Simulation summary

| crystal | space group | system | theory | remark | highest phonon wavenumber at q = 0 (without LO–TO splitting) [cm⁻¹] | measured |
|---|---|---|---|---|---|---|
| anatase (O2Ti) | - | - | PBEsol | without LO-TO splitting | 622 | highest zone-centre phonon = 639 cm⁻¹ (anatase, powder, Raman) |
| Ga3Ta | Pm-3m | - | PBEsol | without LO-TO splitting | 205 | - |
| HfSSi | P4/nmm | - | PBEsol | without LO-TO splitting | 380 | - |
| ordered Ga0.5Sc0.25In0.25N | R-3m | - | PBEsol | without LO-TO splitting | 629 | - |
| ordered Sc0.25In0.25Al0.5N | R3m | - | PET-OMat-S (machine-learned potential) | without LO-TO splitting | 693 | - |
| 2H-LiNbS2 | - | - | PET-OMAD-S (machine-learned potential) | without LO-TO splitting | 400 | - |
| omega-phase Ti | - | (0001) biaxial strain, ε = -1% | MEAM (force field) | without LO-TO splitting | 264 | - |
| Ruddlesden-Popper O4Sr2Ti | I4/mmm | (001) biaxial strain, ε = -3% | PBEsol | without LO-TO splitting | 646 | unstrained O4Sr2Ti (I4/mmm): highest zone-centre phonon = 578 cm⁻¹ (powder, Raman) |